First-principles data

| Crystal | Space group | Case | Theory | Remark | Result | measured |
|---|---|---|---|---|---|---|
| monoclinic YScSi2O7 | C2 | substitutional antimony impurity at the silicon site, 1 in every 6 substituted | PBE0 | - | calculated E_gap (HOMO-LUMO) 2.733 eV; net spin magnetic moment per cell 1 μ_B; maximum site-projected spin moment 0.224 μ_B | - |
| tetragonal SiSe2 (silicon diselenide) | I-42d | (110) face, 8.0 Å thin film | PBE0@PBE | - | calculated min. direct gap 3.570 eV | - |
| monoclinic indium gallium arsenide (In2Ga3As5) | Cm | - | MACE-MPA-0+D3(BJ) (machine-learned potential) | - | bulk elastic modulus 62 GPa | - |
| monoclinic ZnSnO3 (zinc metastannate) | C2/m | - | SevenNet-0+D3(BJ) (machine-learned potential) | - | G_H 55.81 GPa; E_VRH 142.8 GPa; Voigt-Reuss-Hill Poisson ratio ν_VRH 0.279; longitudinal sound speed in the polycrystalline material 5.521 km/s; transverse wave speed c_T in a polycrystalline solid 3.056 km/s; Debye characteristic temperature from elastic data 432.2 K | - |
| indium gallium nitride (InGaN2) | - | film with its surfaces parallel to the (11-20) planes, approximately 8 Å thick, indexed in the ordered unit cell, with Sb on the outermost In sites | SCAN | - | ionization potential 5.21 eV | - |
| alpha-quartz germania | - | - | GW (G0W0@PBE) | - | calculated energy band gap 5.64 eV | band gap = 6.6 eV (hexagonal, quartz type) |
| bcc iron | Im-3m | - | EAM (force field) | - | atomic volume 11.8 Å³ per atom | volume = 11.77 Å³/atom (300 K, diffraction) |
| (100)-oriented monoclinic TiVGe2Si2 surface | C2 | 4.2 Å thin film | revPBE | doubtful: it includes the strain energy of another functional's geometry | surface formation energy 1.26 J/m² | - |
| orthorhombic hafnium titanium zirconium oxide (HfTiZr2O8) | C222 | - | GGA-PBEsol | - | highest Γ-point phonon frequency of the simulation cell 812.3 cm^-1 | - |
| antiperovskite Ca3GeN | - | - | DFT-LDA | - | atomic volume 20.7 Å³ per atom | volume = 21.53 Å³/atom (diffraction) |
| Sn2Ge2SeS7 | - | free-standing 2D crystal | PBE+D3(BJ) | doubtful | ionization potential 6.68 eV | - |
| CdCl2-type nickel(II) iodide | R-3m | free-standing 2D crystal, 2-layer stack | PBE+D3(BJ) | not the ground state | net magnetization 0.67 μ_B/atom | - |